We ran LDA on hexagonal Zr3Sn (P63/mmc, hexagonal) and found that its average DOS within approximately ±0.2 eV of the Fermi level is 0.817 states/eV per atom.
We ran PBEsol on orthorhombic GaAl2N3 (Imm2, orthorhombic) (biaxially strained by -1% in the (001) plane) and found that its lowest optical phonon frequency at Γ (imaginary shown as negative) is 207.2 cm-1, its κl,avg (300 K) is 112.4 W/mK and its mean κ_lat of the monoisotopic crystal at T = 300 K is 118.0 W/mK.
When tetragonal Cr4Ru (I4/m, tetragonal) (biaxially strained by +1% in the (001) plane) is calculated with PBEsol, the lowest optical phonon frequency at Γ (imaginary shown as negative) is 149.9 cm-1.
When hexagonal TiRhGe (P63/mmc, hexagonal) is calculated with OFR2, the average DOS within approximately ±0.2 eV of the Fermi level is 0.609 states/eV per atom.
We ran r2SCAN on LaBN2 (R-3m) (-0.75% biaxial strain in the (10-10) plane) and found that its lowest optical phonon frequency at Γ (imaginary shown as negative) is 202.9 cm-1, its κl,avg (300 K) is 17.22 W/mK, its lattice thermal conductivity perpendicular to the c axis at 300 K is 16.73 W/mK, its lattice thermal conductivity parallel to c (300 K) is 18.22 W/mK and its mean κ_lat of the monoisotopic crystal at T = 300 K is 17.29 W/mK.
We ran LDA on RbAu3Te2 (P-3m1) (remark: doubtful: it relaxed to a cell whose proportions differ from the given one's by over 8%) and found that its lowest optical phonon frequency at Γ (imaginary shown as negative) is 21.07 cm-1, its orientationally averaged electronic relative permittivity εr,∞ is 9.759, its mean long-wavelength refractive index is 3.124 and its birefringence Δn (ne − no) is -0.460.
We ran EAM (force field) on orthorhombic Ti3Cu (Immm, orthorhombic) and found that its Voigt–Reuss–Hill shear modulus is 34.77 GPa, its VRH-averaged elastic modulus E is 94.35 GPa, its Poisson's ratio (Voigt–Reuss–Hill average) is 0.357, its polycrystalline longitudinal sound velocity is 5.448 km s⁻¹, its transverse sound velocity vt of the polycrystalline aggregate is 2.570 km s⁻¹ and its ΘD (elastic) is 339.4 K.
We ran LDA on CsY2TlTe4 (P-6m2) and found that its hole effective mass mh* harmonically averaged over directions is 0.482 m₀, its Voigt–Reuss–Hill shear modulus is 20.71 GPa, its VRH-averaged elastic modulus E is 52.38 GPa, its elastic stiffness c11 is 57.88 GPa and its elastic stiffness c12 is 23.05 GPa.
When monoclinic Zn4SnGeO8 (C2/m, monoclinic) is calculated with PBEsol, the mean atomic volume is 11 Å^3/atom.
When tetragonal Sr2CrTaO6 (I4/m, tetragonal) is calculated with PBEsol+U (remark: not the ground state), the largest on-site spin moment is 2.754 μB.
When tetragonal zirconium monosulfide (ZrS) (P4/nmm, tetragonal) is calculated with PBEsol, the mean atomic volume is 17 Å^3/atom. As measured, ZrS (P4/nmm) has a volume of 19.88 Å³/atom (diffraction).
When ScW5 (P2/m) is calculated with GAM, the mean atomic volume is 16 Å^3/atom.